- CoCuSc2Sn2 (Pmc21, #26): DFT-r2SCAN magnetization M 0.00 μB/atom
- Ba2CrMoO6 (Fm-3m, #225): DFT-r2SCAN magnetization M 0.20 μB/atom
- delafossite CuO2Y (R-3m, #166), interstitial C atom (C_i): DFT-r2SCAN difference in total cell magnetic moment (with minus without one interstitial C atom) 2 Bohr magnetons
- ZrW2O8 (zirconium tungstate) (C2/c, #15): DFT-r2SCAN bulk elastic modulus 99 GPa; vs observed: ZrW2O8 (alpha, cubic, P213): bulk modulus 74.5 GPa (300 K, resonant ultrasound)